Calculated properties

bismuth bromide (BiBr3) (P21/c, no. 14) was studied in r²SCAN+rVV10, where its mass density equals 5.94 g/cm3, its decomposition energy (negative if stable) equals 15 meV atom⁻¹ and its atomization energy per atom equals 2.55 eV/atom. Experiment gives it a density of 5720 kg/m³ (298 K) and a cohesive energy of 1.96 eV per atom (heats of formation).
Within GGA-PBEsol, calcium zinc silicide (CaZnSi2) (Cmcm, no. 63) is found to have a logarithmic average phonon frequency ω_log of 11.6 meV, a London penetration depth λ_L in the clean limit of 57 nm, a ξ_0 (clean limit) of 352 nm, a superconducting gap anisotropy on the Fermi surface of 105 % and a λ × mean-squared phonon energy of 247 meV².
Within r²SCAN, ThCo3Ni2 intermetallic (P6/mmm, no. 191) is found to have a mass density of 10.39 g/cm3, a decomposition energy (negative if stable) of 5 meV atom⁻¹, an atomization energy per atom of 5.10 eV/atom and an electronic density of states at the Fermi level N(E_F) of 0.79 per eV per atom.
silver oxide (Ag5O2) (R-3m, no. 166) was studied in r²SCAN, where its volume per atom equals 19.3 A^3/atom.
TcRh4 intermetallic (R-3m, no. 166) was studied in r²SCAN, where its magnetization M equals 0.00 Bohr magnetons per atom.
Within r²SCAN+rVV10, Ag3BCs2H4 (P3m1, no. 156) is found to have a mass density of 4.63 g/cm3, a decomposition energy (negative if stable) of 44 meV atom⁻¹, an atomization energy per atom of 2.91 eV/atom and an electronic density of states at the Fermi level N(E_F) of 0.16 per eV per atom.
Within r²SCAN, As6HfK2O12 (P21/c, no. 14) is found to have a volumetric elastic modulus of 8 GPa, a shear modulus of elasticity of 5 GPa and an elastic modulus (E) of 12 GPa.
Tl2Cr2O7 (P-1) was studied in r²SCAN+rVV10, where its calculated direct band gap equals 2.12 eV.
K2Zn(SeO3)2 (R-3m) was studied in r²SCAN+rVV10, where its E_f equals -1.49 eV/atom.
Within r²SCAN+rVV10, lithium barium bismuth telluride (Li3Ba2BiTe3) (Pmm2, no. 25) is found to have a width of the transparency window above the lowest plasmon of 0.00 eV, an energy width of the hyperbolic regime of 1.47 eV, a CIELAB chroma C*_ab of 14, a L* value of 48, a CIELAB red–green component of 13 and a CIE b* of -5.
Br5Cs3I2Pb2 (I4/mmm, no. 139) was studied in r²SCAN+rVV10, under hydrostatic pressure, where its bulk modulus from hydrostatic compression equals 17 GPa.
ClCsFI (P21/m, no. 11) was studied in r²SCAN, where its magnetization M equals 0.00 Bohr magnetons per atom.
niobium molybdenum sulfide (NbMoS4) (P-6m2, no. 187) was studied in vdW-DF3-opt2, where its volume per atom equals 18.4 A^3/atom.
Within r²SCAN+rVV10, RbInH4 (I41/a) is found to have a magnetization M of 0.00 Bohr magnetons per atom.
Within r²SCAN, barium calcium molybdenum oxide (Ba3CaMoO7) (Cmcm, no. 63) is found to have an E_f of -2.92 eV/atom.
Rb2LiAlF6 (P4/mmm) was studied in r²SCAN, where its mass density equals 3.88 g/cm3 and its atomization energy per atom equals 4.61 eV/atom.
Within r²SCAN+rVV10, Pt3PbBi2 intermetallic (R-3m, no. 166) is found to have a mass density of 13.18 g/cm3, an atomization energy per atom of 4.39 eV/atom and an electronic density of states at the Fermi level N(E_F) of 0.523 per eV per atom.
InPb intermetallic (P4/nmm, no. 129) was studied in r²SCAN+rVV10, where its E_f equals 0.01 eV/atom. Experiment gives InPb (alloy, Fm-3m) a formation enthalpy of 2.594 kJ/mol (315 K, liquid tin solution calorimetry).
Within HSE, zinc chloride (ZnCl2) (I4/mcm, no. 140) is found to have a calculated direct band gap of 5.76 eV.
Within r²SCAN, of the electrons alone, MoO3 (Pc) is found to have a refr. index of 2.290 and a birefringence of 0.254. In the lab, MoO3 (Pnma) shows a refractive index of 2.3.
ErISe (Pmmn, no. 59) was studied in r²SCAN+rVV10 (remark: 4f levels left out), where its calculated direct band gap equals 2.52 eV.
Within r²SCAN+rVV10, gold tantalum telluride (Au3TaTe4) (P2/m, no. 10) is found to have an E_f of 0.08 eV/atom.
Within r²SCAN+rVV10, RbGeBr3 (Pna21) is found to have a magnetization M of 0.00 Bohr magnetons per atom.
Within HSE, SrCaHg intermetallic (Pnma, no. 62) is found to have a maximum on-site magnetic moment of 0.06 Bohr magnetons and a magnetization of 0.04 T.